Simulation summary

## Ag₂Al₂STe₃ (C2, monoclinic), under 1.5 GPa pressure
r2SCAN results
lowest optical phonon at the zone centre (negative if imaginary): 25.33 cm⁻¹

## zircon-type LuVO₄, under 6 GPa pressure
HSE06+BSE results
remark: doubtful
binding energy of the lowest direct exciton: 0.932 eV
refractive index at 589 nm with excitons: 2.216

## Na₂LiTlCl₆ (Fm3̄m, cubic)
PBEsol results
volume: 25 Å³ per atom

## Cu4Zn2Si2Se5S3 (P1), +2.25% shear strain between [001] and [100]
SG4 results
energy relative to the unstrained cell: 0.799 meV/atom
shear stress: 0.586 GPa

## GaTe (R3̄m, rhombohedral), +0.75% [112̄0] uniaxial strain
r2SCAN+D3(BJ) results
remark: without LO-TO splitting
top optical phonon: 290 cm⁻¹
experimental value: unstrained GaTe (monoclinic layered, C2/m): highest zone-centre phonon 283 cm⁻¹ (single crystal, 300 K, micro-Raman)

## Cu2InBSe4 (I-4)
HSE06 results
lattice constant a: 5.552 Å
lattice constant c: 10.80 Å
density: 5.674 g/cm³
mean distance to the nearest neighbour: 2.239 Å
mean distance from Se to its nearest neighbour: 2.081 Å

## orthorhombic PdSi, biaxial ε∥ = -2.4%, (100) plane
HSE06 results
theoretical band gap: 0.0 eV
experimental value: unstrained PdSi (B31, Pnma): band gap 0 eV (a metal, no gap)

## BeHgZn₂S₄ (R3m, rhombohedral), +1.5% [11̄00] uniaxial strain
r2SCAN results
mean transverse strain: -0.435 %

## wurtzite-stannite Ag₂ZnSiS₄, biaxial ε∥ = -2%, (001) plane
B1WC results
theoretical smallest direct gap: 2.480 eV
experimental value: unstrained Ag2ZnSiS4 (monoclinic, Pc): band gap 3.28 eV (direct)

## ZnS (R3m, rhombohedral), (0001)-plane biaxial strain: +4.5%, cell clamped out of plane
Stillinger-Weber (force field) results
energy relative to the unstrained cell: 39.53 meV/atom
mean in-plane stress, positive in tension: 7.126 GPa

## BaAg₂Ga₃ (P6/mmm, hexagonal), keeping the BaAg₂Sn₃ lattice
r2SCAN results
resistivity times mean free path, ρλ (along c): 11.41 10⁻¹⁶ Ω m²

## AgCdSeF (P4/nmm, tetragonal)
LDA results
remark: doubtful: it includes the strain energy of another functional's geometry
energy of formation: -0.9 eV per atom

## ScZrSi₂As₂ (P4mm, tetragonal)
HSE06 results
density of states within about 0.4 eV of the Fermi level: 0.402 states/eV per atom

## monoclinic HfO₂
vdW-DF results
remark: doubtful: it includes the strain energy of another functional's geometry
energy of formation: -3.7 eV per atom
experimental value: formation enthalpy -1144.7 kJ/mol (monoclinic, 298 K)

## SrGa2O4 (Pnma), on the lattice of SrAl2O4
HSE06 results
lowest optical phonon at the zone centre (negative if imaginary): 103.1 cm⁻¹

## GaB₂P₃ (P3m1, trigonal)
r2SCAN results
volume: 14 Å³ per atom